First-principles data

When a (010)-oriented surface of In4BaSe7 (Pc, #7) is calculated with r²SCAN+rVV10, the E_surf is 0.49 J/m^2.
When a (103)-oriented surface of AlAg2BS4 (I-4, #82) is calculated with r²SCAN+rVV10, the E_surf is 0.78 J/m^2.
We ran phonons at Γ and the response to a field (r²SCAN) on CaGeN2 (I-42d) and found that its zero-frequency dielectric constant ε(0) given to AMSET is 14.7 and its effective polar phonon energy is 59 meV.
We ran r²SCAN+U on CrGdTeO6 (P-31c, #163) and found that its ρ_calc is 6.35 g/cc and its formation energy ΔEcp relative to the most competing phases is -16 meV/atom.
We ran r2SCAN on ZnRh3Sr2 (R-3m, #166) and found that its magnetization M is 0.00 μ_B/atom.
We ran r²SCANh on cubic ZrOS and found that its average volume per atom is 15.5 A^3/atom. When ZrOS (P213) is measured, the volume is 15.40 Å³/atom (diffraction).
When ordered In0.5Ga0.5Bi (P-4m2, #115) is calculated with r²SCAN+rVV10, the modulus of rigidity (G) is 14 GPa and the elastic modulus is 37 GPa.
When Ag3LiO4 (P2/m, #10) is calculated with r2SCAN, the ρ_calc is 6.72 g/cc, the formation energy ΔEcp relative to the most competing phases is 56 meV/atom, the cohesive energy Ec is 3.16 eV per atom and the density of states at the Fermi energy is 0.33 per eV per atom.
When K3Cu(CN)4 (R3c) is calculated with r²SCAN+rVV10, the ρ_calc is 2.15 g/cc, the formation energy ΔEcp relative to the most competing phases is 63 meV/atom and the cohesive energy Ec is 5.08 eV per atom. In experiments on it, the density is 2.03 g/cm³.
When Re2SrBa3O9 (P-3m1, #164) is calculated with r2SCAN, the magnetization M is 0.00 μ_B/atom.
When Mn11Cu7O24 (P1, #1) is calculated with r²SCAN+U, Reuss's bound at 300 K, the B_Reuss at room temperature at the r2SCAN+U level is 152.6 GPa.
We ran r2SCAN on the (100) surface of RaMo3O10 (P21/c) and found that its E_surf is 0.22 J/m^2.